LDA gives Sc6InSnC2 (space group Fm-3m) (remark: doubtful: it includes the strain energy of another functional's geometry) a ΔH_mix relative to Sc3SnC (Pm-3m) and Sc3InC (Pm-3m) of -12.88 meV atom⁻¹.
vdW-DF predicts that Au (space group Fm-3m) (remark: doubtful) has a D(E) averaged from about 0.4 eV below to about 0.4 eV above EF of 0.332 states/eV per atom.
PBEsol gives BaN2 (space group C2/c) a cell volume per atom of 17.7 Å³/atom. In the lab, it shows a volume of 18.39 Å³/atom (295 K, diffraction).
PBE gives the Li2GaAlO4(0 1 0) surface (space group C2/m) (t_film = 7.2 Å) an E_surf of 1.65 J/m^2.
HSEsol gives the (110) surface of chalcopyrite CuGaSe2 (space group I-42d) (10.1 Å film) a calculated minimum direct band gap of 1.869 eV. In experiments on bulk CuGaSe2 (chalcopyrite, I-42d), the band gap is 1.7 eV.
PET-OMAD-S (machine-learned potential) gives Hg3ZnSeSTe2 (space group Cm) a bulk modulus of 48 GPa.
SevenNet-0 (machine-learned potential) predicts that ZnCdAl4O8 (space group F-43m) has a vt (polycrystal) of 3.765 km/s and an elastic Debye temperature θD of 577.6 K.
SevenNet-0 (machine-learned potential) gives the neutral Al vacancy (VAl) (site 2 of 3) in GaAl3O6 (space group R3) (40-atom supercell, referenced to the pure elements) an E_form of 11.36 eV.
rev-vdW-DF2 predicts that the (110) surface of TaC (space group F-43m) (10.2 Å film) has a D(E) averaged from about 0.2 eV below to about 0.2 eV above EF of 0.421 states/eV per atom.
TPSS gives an Al substitutional on Ge (AlGe) (site 2 of 2) in Zr3Ge3N8 (space group C2) (1/6 substitution) (remark: doubtful: it includes the strain energy of another functional's geometry) a substitution energy of -1.27 eV.
optB86b-vdW predicts that TiSnSSe3 (space group Cm) has a cell volume per atom of 23.8 Å³/atom.
r2SCAN gives a (11-20) film of TaN (t ≈ 10 Å, outermost Ta atoms replaced with W) a workfunction of 4.88 eV.